First-principles data

alpha-Si$_{3}$N$_{4}$ (#159), (0001) in-plane biaxial strain of -1.5%
functional: DFT-PBE
electron effective mass: 0.71 electron masses
experiment: Si3N4 (amorphous): electron mass 0.5 m_e (film, approximate value)

TiN, (001) in-plane biaxial strain of +1%
functional: MEAM (force field)
remark: without LO-TO splitting
highest zone-center phonon: 497 cm⁻¹

3R-MoSe$_{2}$ (#160), (0001) in-plane biaxial strain of -1%
functional: DFT (LDA)
remark: without LO-TO splitting
highest zone-center phonon: 355 cm⁻¹
experiment: MoSe2 (2H, P63/mmc): highest zone-centre phonon 353 cm⁻¹ (few layers, film, 2 layers, 300 K, confocal Raman)

ordered Ge$_{0.5}$Si$_{0.5}$O$_{2}$ (#65), +0.8% uniaxial strain parallel to [100]
functional: GLLB-SC
electron effective mass: 0.39 electron masses

In$_{3}$Ag (#139)
functional: optB88-vdW
density of states within about 0.2 eV of the Fermi level: 0.425 states/eV per atom
mean Fermi velocity: 12.49 10⁵ m/s

HfS2, sheet, on the lattice of HfSe2
functional: rVV10
calculated smallest direct gap: 2.113 eV

CdCaO$_{2}$ (#123), keeping the CaCuO$_{2}$ lattice
functional: MACE-MPA-0 (machine-learned potential)
lowest optical phonon at the zone centre (negative if imaginary): -271.1 cm⁻¹

NbTaY$_{2}$O$_{8}$ (#5), (010) in-plane biaxial strain of -1.2%
functional: DFT-PBE
calculated smallest direct gap: 3.879 eV

TiAlGeN (#187), (0001) in-plane biaxial strain of -3%
functional: rev-vdW-DF2
strain normal to the (0001) plane: 0.975 %

TaVO5 (P21/m)
functional: DFT-PBEsol
shortest distance from V to its first shell of neighbours: 1.590 Å
longest distance from V to its first shell of neighbours: 1.995 Å

SnPbCl$_{4}$, two-dimensional structure, uniaxial strain ε$_{xx}$ = +1%, x ∥ shortest lattice vector
functional: DFT-PBE
energy relative to the unstrained cell: 0.204 meV/atom
uniaxial stress, positive in tension: 0.159 N/m

MgHg$_{2}$SeTe$_{2}$ (#119)
functional: DFT-PBEsol
remark: doubtful: the gap is so narrow that the bands may be crossed or inverted
calculated smallest direct gap: 0.082 eV

HfSiO$_{4}$ (#65)
functional: DFT-r2SCAN
hole mass (harmonic mean over directions): 1.731 m_e

NaLiO (#129), -2.4% biaxial (001) strain at constant perpendicular cell length
functional: mBJ
calculated band gap: 6.6 eV

W$_{2}$NbTaS$_{4}$Se$_{4}$ (#187), (0001) in-plane biaxial strain of -0.8%
functional: PBE+D3(BJ)
remark: without LO-TO splitting
highest zone-center phonon: 409 cm⁻¹

In₂GaAlN₄ (#8), uniaxial strain ∥ [100]: -2%
functional: HSE06@PBE
calculated smallest direct gap: 1.764 eV